We ran Stillinger-Weber (force field) on ZnCd4S5 [R3m] and found that its atomic volume is 23.7 Å³ per atom.
We ran DFT-PBEsol on PbFeSr2O6 [I4/m] (remark: not the ground state) and found that its atomic volume is 12.8 Å³ per atom.
We ran PET-OMat-S (machine-learned potential) on Y4C3 [I-43d] (at 3 GPa) and found that its atomic volume is 17.0 Å³ per atom.
When WZ GaAs (-1.5% (11-20) biaxial strain) is calculated with hybrid DFT (HSE06), the atomic volume is 22.4 Å³ per atom. Experiment gives unstrained GaAs (F-43m) a volume of 22.59 Å³/atom (diffraction).
When Nb4InGaC2 [P-6m2] (-2.4% biaxial strain in the (0001) plane) is calculated with DFT-PBEsol, the atomic volume is 14.4 Å³ per atom.
We ran hybrid DFT (HSE06) on rock salt HfN [Fm-3m] and found that its atomic volume is 11.5 Å³ per atom. Measurements on HfN (Fm-3m) find a volume of 11.53 Å³/atom (diffraction).
When AlCu5Co2 [R-3m] (uniaxially strained by -1.5% along [0001]) is calculated with MACE-MPA-0 (machine-learned potential), the atomic volume is 12.0 Å³ per atom.
We ran DFT (r2SCAN) on Ru2YAsP [I4mm] and found that its atomic volume is 16.5 Å³ per atom.
When Sr2SiO4 [I4/mmm] is calculated with TM, the atomic volume is 12.1 Å³ per atom.
When Fe4Si3Ge3 [C222] is calculated with DFT (r2SCAN), the atomic volume is 12.5 Å³ per atom.
We ran DFT-PBEsol on Rh2TiTa [P4/mmm] and found that its atomic volume is 15.1 Å³ per atom.
We ran DFT (r2SCAN) on Pt3Pd3Cr2 [Fmmm] (remark: not the ground state) and found that its atomic volume is 14.8 Å³ per atom.
When Cs4RbKAs2 [P-6m2] is calculated with PET-MAD-S 1.6 (machine-learned potential), the atomic volume is 45.3 Å³ per atom.
When Ag3NiBa2Si2 [P3m1] is calculated with DFT-PBEsol, the atomic volume is 23.1 Å³ per atom.
We ran DFT (r2SCAN) on Ti2TaIr [P42/mmc] and found that its atomic volume is 16.1 Å³ per atom.
When La3CeCu2O8 [Amm2] (at 6 GPa) is calculated with DFT (r2SCAN), the atomic volume is 13.4 Å³ per atom.
When Au3La4Ge [Pmm2] is calculated with r2SCAN+SOC, the atomic volume is 27.7 Å³ per atom.
When VTa2TiN4 [P3m1] is calculated with DFT (r2SCAN), the atomic volume is 10.0 Å³ per atom.
When Al6Ru2Mo [Fmmm] is calculated with MS0, the atomic volume is 14.3 Å³ per atom.
When Cd7S2Se2Te3 [R3m] is calculated with PET-OMat-S+D3(BJ) (machine-learned potential), the atomic volume is 30.1 Å³ per atom.
We ran DFT (r2SCAN) on CSi5 [R32] and found that its atomic volume is 16.3 Å³ per atom.
We ran r2SCAN+D3(BJ)-ATM on Pd12TiHf3 [P-3m1] and found that its atomic volume is 15.4 Å³ per atom.
We ran DFT-PBEsol on Cu2GaAlS2Se2 [C2] and found that its atomic volume is 19.7 Å³ per atom.
We ran DFT-PBEsol on coesite (SiO2) (-2% (100) biaxial strain) and found that its atomic volume is 11.3 Å³ per atom. Measurements on unstrained SiO2 (C2/c) find a volume of 11.38 Å³/atom (diffraction).